{"formula": "orthorhombic Mg₃ZnSeSTe₂", "sg": "No. 25", "case": "m/n superlattice, m = 1, n = 1", "xc": "DFT (r2SCAN)", "atomic volume [Å³/atom]": 27.8}
{"formula": "tetragonal U₂CuNiP₄", "sg": "No. 115", "case": "m/n superlattice, m = 1, n = 1", "xc": "DFT-PBEsol", "atomic volume [Å³/atom]": 15.6}
{"formula": "orthorhombic Hf₂Ti₂In", "sg": "No. 59", "case": "m/n superlattice, m = 2, n = 2", "xc": "DFT-PBEsol", "atomic volume [Å³/atom]": 19.5}
{"formula": "monoclinic MnZnMo₂O₈", "sg": "No. 3", "case": "m/n superlattice, m = 1, n = 1", "xc": "DFT-PBEsol", "atomic volume [Å³/atom]": 10.8}
{"formula": "wurtzite HgTe", "sg": "P63mc", "experiment": "HgTe (F-43m): volume 33.70 Å³/atom (diffraction)", "xc": "DFT-PBEsol", "atomic volume [Å³/atom]": 34.6}
{"formula": "orthorhombic HfZrNb₂", "sg": "No. 35", "xc": "DFT (r2SCAN)", "atomic volume [Å³/atom]": 20.3}
{"formula": "tetragonal Ta₄AuGa", "sg": "No. 97", "xc": "DFT (r2SCAN)", "atomic volume [Å³/atom]": 17.5}
{"formula": "rhombohedral TiPt₂S₆", "sg": "No. 148", "xc": "HSE06+D3", "atomic volume [Å³/atom]": 19.5}
{"formula": "orthorhombic VMnCr", "sg": "No. 65", "case": "m/n superlattice, m = 1, n = 1", "xc": "PET-OMat-S (machine-learned potential)", "atomic volume [Å³/atom]": 11.8}
{"formula": "AcHClI", "sg": "R3m", "xc": "rVV10", "atomic volume [Å³/atom]": 28.6}
{"formula": "orthorhombic Zr₂CN", "sg": "No. 59", "case": "m/n superlattice, m = 2, n = 2", "xc": "DFT-PBEsol", "atomic volume [Å³/atom]": 12.3}
{"formula": "monoclinic Lu₂TaNbO₈", "sg": "No. 5", "case": "m/n superlattice, m = 1, n = 1", "xc": "hybrid DFT (HSE06)", "atomic volume [Å³/atom]": 11.9}
{"formula": "hexagonal chromium monocarbide (CrC)", "sg": "No. 194", "xc": "DFT (r2SCAN)", "atomic volume [Å³/atom]": 8.3}
{"formula": "orthorhombic TaIr₂Co", "sg": "No. 40", "xc": "PET-OMat-S (machine-learned potential)", "atomic volume [Å³/atom]": 14.2}
{"formula": "hexagonal FeNiGe₂", "sg": "No. 191", "case": "m/n superlattice, m = 1, n = 1", "xc": "DFT-PBEsol", "atomic volume [Å³/atom]": 13.8}
{"formula": "trigonal MgZnPd₆Cu₄", "sg": "No. 164", "case": "m/n superlattice, m = 2, n = 2", "xc": "SevenNet-l3i5 (machine-learned potential)", "atomic volume [Å³/atom]": 14.2}